DFT results

monoclinic TaNb₃C₂N₂ (C2/m) by SevenNet-0 (machine-learned potential) → Voigt–Reuss–Hill shear modulus 102.4 GPa, Hill Young's modulus E_H 273.9 GPa, Poisson's ratio from the Hill-averaged bulk and shear moduli 0.338, longitudinal wave velocity of the polycrystalline aggregate 6.646 km s⁻¹, S-wave velocity of the polycrystalline material 3.289 km s⁻¹, Debye characteristic temperature from elastic data 490.9 K
orthorhombic Sn₃SiO₈ (Pmmm) by DFT-PBE → first-shell Si bond distance (max.) 1.948 Å
trigonal SnPtS₄ (P-3m1) by PBE+D3(BJ) → calculated minimum direct band gap 1.296 eV
layered perovskite Sr₂RuO₄, -2% uniaxial strain along [100] by DFT-PBE → mean atomic volume 13.8 Å3/atom [expt.: unstrained Sr2RuO4 (I4/mmm): volume 13.55 Å³/atom (100 K, diffraction)]
rhombohedral Li₂MnTa₃O₈ (R3m), +3% uniaxial strain along [0001] by rSCAN → net magnetic moment μ 0.33 μB/atom
Nb3V3GaGe (R3) by DFT-PBE → heat of formation -0.21 eV per atom
orthorhombic Ta₃NbO₁₀ (Pmm2) by DFT-r2SCAN → electron effective mass m* 0.60 m₀
CsPbBrCl2 (P4/mmm), +1.5% uniaxial strain along [001] by DFT-PBEsol → hole eff. mass (directional harmonic avg.) 0.169 m₀, elastic strain energy 1.191 meV per atom, σ_uniaxial (tensile > 0) 0.726 GPa
CrNbN2 (P4/mmm), spins alternating (001) planes by DFT-PBEsol → ρ_calc 7.446 g/cm³, mean nearest-neighbor separation 2.107 Å
marshite (CuI) by rSCAN → hole eff. mass (directional harmonic avg.) 0.485 m₀, Voigt–Reuss–Hill shear modulus 15.24 GPa, Hill Young's modulus E_H 40.88 GPa, elastic constant C11 54.66 GPa, elastic constant C12 37.09 GPa [expt.: hole mass 1.4 m_e (from emission band temperature shift, exciton-electron collision emission), C11 45.1 GPa (sphalerite), C12 30.7 GPa (sphalerite)]
rh-In₂O₃, +0.5% biaxial strain in the (10-10) plane by DFT-PBE → electron effective mass m* 0.14 m₀ [expt.: unstrained In2O3 (Ia-3): electron mass 0.3 m_e (density-of-states)]
ReSTe (P-6m2) by PBE+rVV10L → net magnetic moment μ 0.07 μB/atom
tetragonal Mg₂ZrTiO₆ (P4/mmm) by DFT-PBE → heat of formation -2.48 eV per atom
cubic Cs₃Sb, -1% uniaxial strain along [110] by DFT-PBE → mean atomic volume 50.6 Å3/atom
Ag2Cu2Al (R3m), -1.6% biaxial strain in the (0001) plane by DFT-PBEsol → unit cell dimension a 2.735 Å, c 32.68 Å, ρ_calc 8.699 g/cm³, mean nearest-neighbor separation 2.602 Å, minimum first-shell coordination distance d_min of Cu 2.509 Å, first-shell Cu bond distance (max.) 2.735 Å
rhombohedral Rb₂LiLuCl₆ (R-3m) by DFT (LDA) → mean atomic volume 24.7 Å3/atom
rhombohedral Ru₃Co₂Ga₅ (R-3m) by DFT-PBE → mean atomic volume 13.2 Å3/atom
orthorhombic GaAlPSb (Pmm2) by DFT-PBEsol (remark: doubtful: the gap is so narrow that the bands may be inverted) → hole eff. mass (directional harmonic avg.) 0.149 m₀
cubic Nb₆AlSb (Pm-3) by DFT-PBE → mean atomic volume 18.1 Å3/atom
trigonal HgZnSSe (P3m1) by Stillinger-Weber (force field) → bulk modulus B_0 69 GPa
orthorhombic Sn₂GeSiO₈ (Cmm2), +1% biaxial strain in the (001) plane by mBJ → calculated minimum direct band gap 2.813 eV
RbAu3Se2 (P-3m1) by DFT-r2SCAN → mean atomic volume 29.8 Å3/atom [expt.: volume 28.17 Å³/atom (diffraction)]
hexagonal BiVSe₄ (P-6m2) by DFT (LDA) → electronic density of states near the Fermi level (within about 0.2 eV) 0.732 states/eV per atom, spin polarization around the Fermi energy -21.56 %, largest on-site spin moment 0.610 Bohr magnetons
trigonal Sn₂Ge₃Si₃ (P3m1), at 2 GPa by DFT-PBEsol → lowest optical phonon frequency at Γ (imaginary shown as negative) 34.71 1/cm
cubic SrPbCrNbO₆ (F-43m) by DFT-PBEsol → mean atomic volume 12.1 Å3/atom
cubic NbMo (Pm-3m) by PET-OMat-S (machine-learned potential) → longitudinal wave velocity of the polycrystalline aggregate 5.551 km s⁻¹, S-wave velocity of the polycrystalline material 2.454 km s⁻¹, Debye characteristic temperature from elastic data 321.1 K [expt.: Nb0.5Mo0.5 (alloy, bcc, Im-3m): Debye temperature 380 K (calorimetric)]
2H-GaS, -0.75% biaxial strain in the (0001) plane by PBE+D3(BJ) → lowest optical phonon frequency at Γ (imaginary shown as negative) 15.28 1/cm
hexagonal BeSiN₂ (P-6m2) by PW91 → heat of formation -0.29 eV per atom
orthorhombic ZnInAlO₄ (Imma), -4.5% uniaxial strain along [010], other dimensions held by PBEsol+D3(BJ) (remark: doubtful) → hole eff. mass (directional harmonic avg.) 1.737 m₀
β-Sn3N4 (P63/m) by DFT-PBEsol → mean atomic volume 16.6 Å3/atom
In₄TeSeS₂, isolated sheet, +2% uniaxial strain in its plane, at right angles to a shortest lattice vector, other dimensions held by DFT-PBE (remark: doubtful) → electron affinity (EA) 4.69 eV
triclinic BPO₄ (P1) by DFT-PBEsol → mean atomic volume 10.0 Å3/atom [expt.: BPO4 (P3121): volume 9.48 Å³/atom (diffraction)]